Simulation summary

MACE-MPA-0 (machine-learned potential) gives ZrPd5Zn [P4/mmm] an energy of formation of -0.57 eV per atom.
MACE-MPA-0 (machine-learned potential) gives TiFe2B4 [Immm] a bulk modulus of 260 GPa.
DFT (r2SCAN) predicts that CaPt4In2Sn [R-3m] (remark: doubtful: it relaxed to a cell whose proportions differ from the given one's by over 8%; without LO-TO splitting) has a top optical phonon of 210 cm⁻¹.
Experimentally, TiTe2 (P-3m1) has a band gap of 0 eV (metallic, no gap). HSE06+D3(BJ) gives TiTe2 [P63mc] a calculated band gap of 0.00 eV.
SevenNet-0 (machine-learned potential) predicts that ZrMn6GaPb5 [P-6m2] (remark: not the ground state) has an energy of formation of 0.19 eV per atom.
hybrid DFT (HSE06) gives CrSCl [Pmmn] (ε_biax = +0.5% in the (001) plane) a net moment of 1.00 μB per atom.
SevenNet-l3i5 (machine-learned potential) predicts that Ca2ScPt7P3 [I-4m2] has an energy of formation of -1.06 eV per atom.
Experimentally, PbS0.5Se0.5 (alloy, Fm-3m) has a band gap of 0.33 eV (300 K). hybrid DFT (HSE06) predicts that Pb2SSe [I41/amd] has a calculated band gap of 0.84 eV.
DFT-PBEsol predicts that HgGeBi2 [I-42d] has a volume of 34.4 Å³ per atom.
PBEsol+D3 predicts that O2ClF [Cc] (remark: without LO-TO splitting) has a top optical phonon of 1162 cm⁻¹.
DFT-PBEsol predicts that Ti4Co2AgIn4 [P2/m] (ε_biax = +1.2% in the (001) plane) (remark: doubtful: the average over energy may be far from the value at the Fermi level itself, and can even change the other way) has a density of states within about 0.4 eV of the Fermi level of 0.721 states/eV per atom.
B1WC gives Sc3InAl2N6 [Amm2] a calculated smallest direct gap of 1.851 eV.
PET-MAD-S 1.6 (machine-learned potential) gives Hf6InBi [Pm-3] (at the lattice parameters of Ti6InBi) a shear modulus (Hill average) of 77.24 GPa, a Young's modulus (Hill average) of 205.5 GPa, an elastic constant C11 of 372.7 GPa, an elastic constant C12 of 116.3 GPa, an elastic constant C44 of 54.34 GPa and a Poisson's ratio (Hill average) of 0.330.
DFT-PBEsol gives BeMg3S2Te2 [R3m] a lowest optical phonon at the zone centre (negative if imaginary) of 29.39 cm⁻¹, a mean electronic relative permittivity of 5.420 and a long-wavelength refractive index (mean over directions) of 2.328.
DFT-PBEsol predicts that VHg5Ag2 [I4/mmm] (remark: without LO-TO splitting) has a top optical phonon of 139 cm⁻¹.
optB88-vdW predicts that HgCN2 [P21/c] (pressure: 4 GPa) (remark: doubtful) has a mean electron mass of 0.55 electron masses.
DFT (r2SCAN) predicts that Mg3Pb4S7 [R-3m] (strained +0.75% in shear between [1-100] and [0001]) has a calculated band gap of 0.24 eV.
MACE-MPA-0+D3(BJ) (machine-learned potential) gives PS2 [C2/m] a volume of 20.8 Å³ per atom.
hybrid DFT (HSE06) gives Na3SeO4F [I4/mcm] a volume of 13.2 Å³ per atom.
rVV10 gives C2H6Cl5SeTa [Cmc21] (ε_biax = +2% in the (001) plane) a volume of 17.4 Å³ per atom.
DFT-PBEsol gives Mg2Pt4AlGa3 [Fmm2] a density of states within about 0.4 eV of the Fermi level of 0.347 states/eV per atom.
MACE-MPA-0 (machine-learned potential) gives MoPd6Au2 [C2/m] a volume of 15.9 Å³ per atom.
DFT-PBEsol gives TiRuIr2 [P4/mmm] an energy of formation of -0.57 eV per atom.
rev-vdW-DF2 predicts that ZrMnNi4Te6 [Pm] has an energy of formation of -0.34 eV per atom.